DFT results

When Cs₂SCl₆ in Fm3̄m, no. 225 is calculated with r2SCAN+rVV10, the formation energy is -1.3 eV per atom.
When Li4NH in I41/a is calculated with r2SCAN+rVV10, the atomic volume is 10 Å3/atom. Experimentally, it has a volume of 9.79 Å³/atom (293 K, diffraction).
When β-magnesium pyrophosphate is calculated with r2SCAN+rVV10, the lowest zone-centre optical mode frequency is 65 cm-1 and the maximum phonon frequency ω_max at Γ (with NAC) is 1249 cm-1.
We ran r2SCAN on KLiSe in P6₃/mmc, no. 194 and found that its high-frequency dielectric constant is 3.62.
When Sb₂IBrF₄ in Pm, no. 6 is calculated with r2SCAN+rVV10, the computed band gap is 3.4 eV.
When cadmium zirconate in R3̄, no. 148 is calculated with HSE06, the computed E_g^dir is 5.03 eV.
When InZrSe₂ in P3̄m1, no. 164 is calculated with r2SCAN, the atomic volume is 26 Å3/atom.
When Sr₇Tl₆Br₂ in Fm3̄m, no. 225 is calculated with r2SCAN+rVV10, the net spin moment is 0.2 Bohr magnetons per atom.
When PdHg₂ in P4/mmm, no. 123 is calculated with phonons alone in r2SCAN, at 300 K, the r2SCAN electron mean free path at 300 K is 9.8 nm.
We ran r2SCAN on Ti₅Ru₆Sb₃ in R3m, no. 160 and found that its spin polarization of the current (negative for minority spin) is 0.0 %, its lowest plasma frequency ω_p along any direction is 1.00 eV, its highest Drude plasma frequency along any direction is 1.09 eV, its resistivity scaling figure of merit ρ_0 × λ is 44.0 10⁻¹⁶ Ω m², its best-axis ρλ product is 41.4 10⁻¹⁶ Ω m² and its ρλ along the worst axis is 50.3 10⁻¹⁶ Ω m².
We ran HSE06 on Ba₂SrF₆ in Immm, no. 71 and found that its total (electronic + ionic) dielectric constant is 8.
We ran r2SCAN on LiTi₃N₄ in Pm3̄m, no. 221 and found that its net spin moment is 0.0 Bohr magnetons per atom.
When ScRuGe in P-62m is calculated with r2SCAN, the atomic volume is 16 Å3/atom.
We ran r2SCAN+rVV10 on LiCd₂SbI₂ in I4̄m2, no. 119 and found that its ρ_calc is 4.78 g/cm3, its energy relative to competing phases is 38 meV/atom and its cohesive energy per atom is 2.29 eV per atom.
When Na₃ReO₂N₂ in Fmm2, no. 42 is calculated with r2SCAN+rVV10, the formation energy is -1.2 eV per atom.
We ran r2SCAN on potassium calcium carbonate fluoride in P6̄m2, no. 187 (remark: without LO-TO splitting) and found that its highest-frequency Γ mode without LO–TO splitting is 1474 cm-1.
When Ga(NH₂)F₂ in C222₁, no. 20 is calculated with HSE06+D3, the atomic volume is 8 Å3/atom.
When marcasite-type OsP2 in Pnnm is calculated with evGW0, the computed band gap is 1.2 eV. As measured, it has an optical gap of 1.2 eV (at 300 K, by optical reflectance, on a polycrystal).
We ran r2SCAN on Na2GeWN4 in Pmn21 and found that its atomic volume is 14 Å3/atom.
We ran PBE on LaPdSn in P-62m and found that its net spin moment is 0.0 Bohr magnetons per atom.
We ran r2SCAN on FeB-type YNi in Pnma and found that its ρ_calc is 6.10 g/cm3, its energy relative to competing phases is -28 meV/atom, its cohesive energy per atom is 4.76 eV per atom and its total DOS at the Fermi energy is 0.70 per eV per atom.
When BaMg₄B₅ in P4/mmm, no. 123 is calculated with r2SCAN, the atomic volume is 16 Å3/atom.
We ran r2SCAN+rVV10 on K₃OBr in Pm3̄m, no. 221 and found that its ρ_calc is 2.59 g/cm3, its energy relative to competing phases is 3 meV/atom and its cohesive energy per atom is 2.94 eV per atom.
We ran r2SCAN on VReSi₄ in Cmmm, no. 65 and found that its highest zone-centre vibrational wavenumber excluding the longitudinal-optical (LO) shift is 470 cm-1, its frequency of the lowest-lying optical mode is 196 cm-1 and its root-mean-square vibrational frequency is 306 cm-1.